First-principles data

- Sn7Ru3 in No. 229: PBE volume per atom 21.2 Å³ per atom; vs experiment: volume 20.46 Å³/atom (293 K, diffraction)
- BeHF in P21/c: r²SCAN+rVV10 area-normalized exfoliation energy 12.0 meV Å⁻²